{"compound": "Be2Si2BiSb3", "space_group": "C2", "method": "HSE06 hybrid DFT", "calculated minimum vertical band gap [eV]": 1.271}
{"compound": "InCuNiZr", "space_group": "#216", "method": "SCAN+rVV10", "density of electronic states g(E) within roughly 0.2 eV on either side of the Fermi level [states/eV per atom]": 0.393, "average band velocity magnitude at EF [10⁵ m/s]": 4.227}
{"compound": "AgSbTe", "space_group": "#15", "method": "r2SCAN meta-GGA", "lowest optical phonon frequency at Γ (imaginary shown as negative) [cm⁻¹]": 32.69, "isotropic average of the lattice thermal conductivity tensor at 300 K [W/(m K)]": 1.195, "directionally averaged lattice thermal conductivity at 300 K without isotope scattering [W/(m K)]": 1.199}
{"compound": "RuFrF6", "space_group": "#148", "method": "HSE06 hybrid DFT", "volume [Å^3/atom]": 20.3}
{"compound": "Hf2CaSrN4", "space_group": "#99", "system": "-0.8% biaxial strain in the (001) plane", "method": "PET-OMAD-S (machine-learned potential)", "strain energy [meV atom⁻¹]": 1.262, "mean in-plane stress σ∥ (positive = tensile) [GPa]": -1.601}
{"compound": "Ti3Zr3Si2P", "space_group": "#189", "method": "DFT (PBEsol)", "volume [Å^3/atom]": 16.7}
{"compound": "SOCl2", "space_group": "P21/m", "system": "at 2 GPa", "method": "HSE06+D3(BJ)", "lowest optical phonon frequency at Γ (imaginary shown as negative) [cm⁻¹]": 54.27}
{"compound": "bismuth oxide", "space_group": "#167", "method": "HSE06 hybrid DFT", "volume [Å^3/atom]": 16.3, "measured": "Bi2O3 (P-421c): volume 16.88 Å³/atom (diffraction)"}
{"compound": "AgCuIn2Te4", "space_group": "I-42m", "system": "+1% biaxial strain in the (001) plane", "method": "r2SCAN+D3(BJ)", "volume [Å^3/atom]": 31.7}
{"compound": "ZnCd3Mg2Se6", "space_group": "#115", "method": "r2SCAN meta-GGA", "volume [Å^3/atom]": 26.9}
{"compound": "RuTaAs", "space_group": "#216", "method": "DFT (PBEsol)", "volume [Å^3/atom]": 17.2}
{"compound": "Li2Rb2OBr2", "space_group": "#139", "method": "DFT (PBEsol)", "remark": "doubtful", "hole effective mass mh* harmonically averaged over directions [m₀]": 3.560}